| compound | space group | case | method | remark | result | measured |
|---|---|---|---|---|---|---|
| CdK2SiTe4 | Fmm2 | +1.5% biaxial strain in the (010) plane | hybrid DFT (HSE06) | - | cell volume per atom 34.5 A^3/atom | - |
| GeS2 | P2_1/c | on the lattice of SiS2 | GW (G0W0@r2SCAN) | - | calculated energy gap 3.78 eV | unstrained GeS2 (phase not stated): band gap 3.4 eV |
| Cr4Fe2PtNi3 | P4mm | - | DFT-PBEsol | doubtful | mass per unit volume 10.13 g/cm³; mean distance to the closest neighbouring atom 2.422 Å; lattice parameter along the a axis 2.937 Å; cell length c 13.13 Å; average distance from the Cr site to its first coordination shell 2.568 Å | - |
| HgSrBa2O4 | P2/m | - | DFT-PBEsol | - | incompressibility 61 GPa | - |
| Pd2ZrSc3 | P4/mmm | - | hybrid DFT (HSE06) | - | cell volume per atom 19.9 A^3/atom | - |
| ScLu3Sb4 | Pm-3m | +1.5% uniaxial strain along [111] | rMS-RPBEl | doubtful | strain energy 1.335 meV per atom | - |
| PtVS3Se | P3m1 | spins ferromagnetic | DFT (r2SCAN) | - | DOS near EF (about ±0.4 eV) 0.353 states/eV per atom; spin polarization near the Fermi level 76.13 %; maximum site-projected spin moment 1.322 μ_B | - |
| Fe4PtPd | F-43m | -1% uniaxial strain along [001] | DFT (LDA) | - | total magnetic moment per atom 1.59 Bohr magnetons per atom | - |
| PbHg4S3Se2 | I4mm | - | r2SCAN-L | - | DOS near EF (about ±0.2 eV) 0.304 states/eV per atom | - |
| LaCaSe2 | P4/mmm | - | v2-sregTM | - | DOS near EF (about ±0.2 eV) 0.353 states/eV per atom; average vF 6.920 10⁵ m/s | - |
| Nb7Mn | I4/mmm | - | HSEsol | - | cell volume per atom 16.5 A^3/atom | - |
| In4GaScP6 | Pmm2 | - | rSCAN | doubtful: it includes the strain energy of another functional's geometry | ΔHf -0.50 eV atom⁻¹ | - |
| Sc2LuMg3N3O3 | C2/m | - | SevenNet-0 (machine-learned potential) | - | ΔHf -2.19 eV atom⁻¹ | - |
| C3H3IO2 | Cmce | at 1 GPa | r2SCAN+D3(BJ) | - | lattice parameter along the a axis 5.989 Å; unit-cell parameter b 5.475 Å; cell length c 27.16 Å; mass per unit volume 2.952 g/cm³; mean distance to the closest neighbouring atom 1.211 Å; minimum first-shell distance around H 1.012 Å | C3H3IO2 (Cmce): a = 6.484, b = 5.637, c = 27.519 Å (213 K, diffraction, on the paper's own axes) |
| ZnCu2MgO4 | Pmm2 | - | rev-vdW-DF2 | - | ΔHf -1.40 eV atom⁻¹ | - |
| Sn2BiScSr2O9 | Cmmm | - | MS2 | doubtful: it includes the strain energy of another functional's geometry | ΔHf -2.38 eV atom⁻¹ | - |
| Rb5AuO2Se | P4/mmm | - | MACE-MPA-0 (machine-learned potential) | - | Hill-averaged shear modulus GH 10.96 GPa; Young's modulus (Voigt–Reuss–Hill average) 28.28 GPa; elastic stiffness constant C11 42.54 GPa; elastic stiffness constant C12 6.14 GPa; elastic stiffness constant C13 12.12 GPa; elastic stiffness constant C33 61.62 GPa | - |
| C4H5BrN2O | P-1 | at 3 GPa | PET-MAD-S 1.6+D3(BJ) (machine-learned potential) | - | cell volume per atom 9.1 A^3/atom | C4H5BrN2O (P-1) at ambient pressure: volume 11.53 Å³/atom (293 K, diffraction) |
| PtTiSr2O6 | I4/m | - | hybrid DFT (HSE06) | - | calculated direct band gap 2.626 eV | - |
| Mo2S2SeTe | P3m1 | -1% biaxial strain in the (0001) plane | r2SCAN+rVV10 | - | hole conductivity effective mass (directional harmonic mean) 1.127 mₑ; strain energy 3.225 meV per atom; direction-averaged in-plane stress σip (positive for tension) -2.424 GPa | - |
| MoTe2 | C2/m | - | hybrid DFT (HSE06) | doubtful: it includes the strain energy of another functional's geometry | ΔHf -0.32 eV atom⁻¹ | MoTe2 (P21/m): formation enthalpy -84 kJ/mol (powder, 298.15 K, quoted from O'Hare and Hope) |
| zinc-blende VS | - | - | hybrid DFT (HSE06) | doubtful: it includes the strain energy of another functional's geometry | ΔHf -1.11 eV atom⁻¹ | VS (phase not stated): formation enthalpy -188 kJ/mol (298 K) |
| He | P63/mmc | - | HSE06+D3 | - | calculated energy gap 19.91 eV | - |
| AlSc4AgSe8 | P-42m | +2.4% uniaxial strain along [100], other dimensions held | DFT-PBEsol | doubtful | hole conductivity effective mass (directional harmonic mean) 1.206 mₑ | - |